Q: What does mBJ give for Ga3InN4 (space group Cm)?
A: The calculated smallest direct gap is 1.992 eV.
Measurements on In0.25Ga0.75N (alloy, wurtzite, P63mc) find a band gap of 2.71 eV (film, spectroscopic ellipsometry).

Task: estimate the HSE06@PBE result for Mg2GeSiO6 (space group R3, no. 146) (+2% (0001) biaxial strain, out-of-plane dimension fixed).
Answer: calculated smallest direct gap 5.999 eV